When bulk SnS2 (4-layer polytype, P63mc) is measured, the band gap is 2.22 eV (optical absorption). When a freestanding sheet of 4H-stannic sulfide (4 monolayers) is calculated with HSEsol, the calculated band-gap energy is 1.98 eV.
As measured, bulk Ga2S3 (Cc) has a band gap of 3.2 eV. When monoclinic digallium trisulfide(010) surface (Cc) (6.4 Å thick film) is calculated with HSE06@PBE, the calculated band-gap energy is 3.10 eV.
When the (100) surface of CdHgS2 (Pmn21) (6.2 Å film) is calculated with HSE06@PBE, the calculated band-gap energy is 2.53 eV.
When a (001)-oriented film of ordered Mg$_{0.5}$Zn$_{0.5}$O (≈11-Å-thick layer) is calculated with DFT-PBE, the calculated band-gap energy is 1.42 eV.
We ran DFT-PBE on the (11-20) surface of MgCdSSe (P3m1) (4.2 Å film) and found that its calculated band-gap energy is 2.79 eV.
We ran LAK on monoclinic ordered Ge$_{0.5}$Si$_{0.5}$O$_{2}$ (P2$_{1}$) and found that its calculated band-gap energy is 4.70 eV.
We ran r²SCAN0 on tetragonal ordered Mg$_{0.5}$Cd$_{0.5}$O (P$\bar{4}$m2) and found that its calculated band-gap energy is 3.51 eV.
Experiment gives bulk SiC (β (cubic, 3C), F-43m) a band gap of 2.3 eV. We ran HSE06@PBE on the (110) surface of 3C-SiC (F-43m) (6.2 Å film, hydrogen-capped) and found that its calculated band-gap energy is 3.43 eV.
In experiments on NbB2 (P6/mmm), the band gap is 0 eV (a metal, no gap). We ran RPBE on NbB2 (Cmmm) and found that its calculated band-gap energy is 0.00 eV.
We ran PBE+D3 on cubic lithium hydride(110) surface (Fm$\bar{3}$m) (18.3 Å thick film) and found that its calculated band-gap energy is 2.93 eV.
When trigonal ordered Ga$_{0.5}$Al$_{0.5}$N(11$\bar{2}$0) surface (P3m1) (9.4 Å thick film) is calculated with DFT-PBEsol, the calculated band-gap energy is 2.33 eV.
We ran DFT-r2SCAN on the (10-10) surface of CsInI2 (P-3m1) (17.9 Å film) and found that its calculated band-gap energy is 2.80 eV.
We ran vdW-DF-C09 on monoclinic Sn$_{3}$S$_{4}$Se$_{2}$ (C2/m) and found that its calculated band-gap energy is 0.62 eV.
We ran TPSS on monoclinic ordered AlAs$_{0.25}$Sb$_{0.75}$ (Cm) and found that its calculated band-gap energy is 0.97 eV.
We ran revPBE on Li4MnVCo2P4 (I-42m) and found that its calculated band-gap energy is 0.00 eV.
In the lab, MgZn2O3 (alloy, P63mc) shows a band gap of 3.99 eV (film, optical transmission). We ran DFT-PBE on orthorhombic MgZn$_{2}$O$_{3}$(010) surface (Imm2) (14.7 Å thick film) and found that its calculated band-gap energy is 1.58 eV.